Calculated properties

Nb6WPt (I4/mmm) by r2SCAN -> lowest optical phonon at the zone centre (negative if imaginary) 105.4 cm⁻¹
hexagonal HfB2 by PBEsol -> volume 9.7 Å³ per atom; vs lab value: volume = 9.90 Å³/atom (diffraction)
TlAgS (P-6m2) by MACE-MPA-0 (machine-learned potential) -> elastic constant C44 9.56 GPa, Poisson's ratio (Hill average) 0.406, longitudinal speed of sound in a polycrystal 2.557 km/s, transverse speed of sound in a polycrystal 1.016 km/s, elastic Debye temperature 116.0 K
Rb2LiMoF6 (Fm-3m) by PBEsol -> largest spin moment on one atom 1.891 μB